First-principles data

* tetragonal sodium tetrathiophosphate (space group P-42_1c, #114): RPBE V/N 23.6 Å³/atom [experiment: volume = 21.44 Å³/atom (300 K, diffraction)]
* monoclinic tin hexathiohypodiphosphate (space group Pc, #7): rev-vdW-DF2 calculated smallest direct gap 1.92 eV
* stibnite antimony(III) sulfide: PBEsol, harmonic, on the crystal relaxed again in that highest Γ phonon frequency (with NAC) 324 1/cm
* 1T-SnSe2 (space group P-3m1): revPBE (remark: it relaxed far from the starting structure) enthalpy of formation -0.32 eV per atom [experiment: formation enthalpy = -125 kJ/mol (298 K)]
* orthorhombic Ba3GeS5 (space group Pnma, #62): r2SCAN+rVV10 cohesive energy 4.81 eV per atom
* tetragonal Eu2ZnGe2OS6 (space group P-42_1m, #113): PBE+D3 spin moment at the Eu site 6.70 μ_B
* CdCl2-type NiCl2 (space group R-3m): rev-vdW-DF2 lattice parameter along the a axis 3.457 Å, unit-cell edge length c 16.950 Å [experiment: a = 3.465, c = 17.304 Å (single crystal, single-crystal X-ray diffraction)]
* CsSCN (space group Pnma): r2SCAN+D3 isotropic shear modulus 5.53 GPa, polycrystalline elastic modulus E 14.8 GPa, orientation-averaged Poisson's ratio 0.337, elastic stiffness coefficient c11 20.2 GPa, elastic stiffness coefficient c12 7.8 GPa, elastic stiffness coefficient c13 16.2 GPa